{"compound": "rock-salt lanthanum phosphide", "system": "at 8 gigapascals", "method": "PBEsol", "volume per atom [Å^3/atom]": 24.5, "measured": "LaP (Fm-3m) at ambient pressure: volume 27.34 Å³/atom (diffraction)"}